We ran GLLB-SC on ZrGeSiO<sub>6</sub> in P2, No. 3 (pressure: 10 GPa) and found that its calculated smallest direct gap is 8.565 eV.
When CdHgCl4 in C2/m is calculated with PBEsol0, the calculated smallest direct gap is 4.165 eV.
We ran PBE0 on 3C-SiC in F-43m, No. 216 (+2.4% [001] uniaxial strain, lateral dimensions fixed) and found that its calculated smallest direct gap is 6.489 eV. Experiment gives unstrained SiC (cubic, F-43m) a smallest direct gap of 6.0 eV (300 K).
We ran PBE on MgB<sub>2</sub>TiO<sub>6</sub> in R-3, No. 148 (under biaxial strain of +0.8% in the (11-20) plane) and found that its calculated smallest direct gap is 2.809 eV.
We ran HSE06@PBE on Al<sub>3</sub>AsSb<sub>2</sub> in P3m1, No. 156 (under +3% shear between [0001] and [1-100]) and found that its calculated smallest direct gap is 1.021 eV.
When Ca3AsSb in Pmm2 (+2% biaxial strain in the (001) plane) is calculated with RPBE, the calculated smallest direct gap is 0.921 eV.
When BiTeCl in P63mc (+2% biaxial strain in the (0001) plane, other dimensions held) is calculated with HSE06@PBE, the calculated smallest direct gap is 1.646 eV. In experiments on BiTeCl (P63mc), the band gap is 0.77 eV (an absorption edge that doping may raise slightly, at 5 K, by infrared transmission, on thin flakes).
When a two-dimensional (2D) nanosheet of Zr<sub>2</sub>Pt<sub>2</sub>Te<sub>3</sub>Se<sub>5</sub> is calculated with HSE06 (remark: doubtful: the step to a band edge, which was taken from another method's bands, may not hold here), the calculated smallest direct gap is 0.741 eV.
We ran r2SCAN on ceria (CeO<sub>2</sub>) (under biaxial strain of -0.5% in the (001) plane) and found that its calculated smallest direct gap is 2.370 eV. Experiment gives unstrained CeO2 (cubic fluorite, Fm-3m) a smallest direct gap of 3.27 eV (powder, UV-vis absorption).
We ran HSE06@PBE on Ge4S2SeTe in Pm (+1% biaxial strain in the (001) plane) and found that its calculated smallest direct gap is 0.618 eV.
When InB7N8 in Cmm2 (at 8 GPa) is calculated with HSE06@PBE, the calculated smallest direct gap is 4.043 eV.
We ran HSE06@PBE on layered alpha-LiAlO<sub>2</sub> (under biaxial strain of +1% in the (0001) plane) and found that its calculated smallest direct gap is 8.164 eV.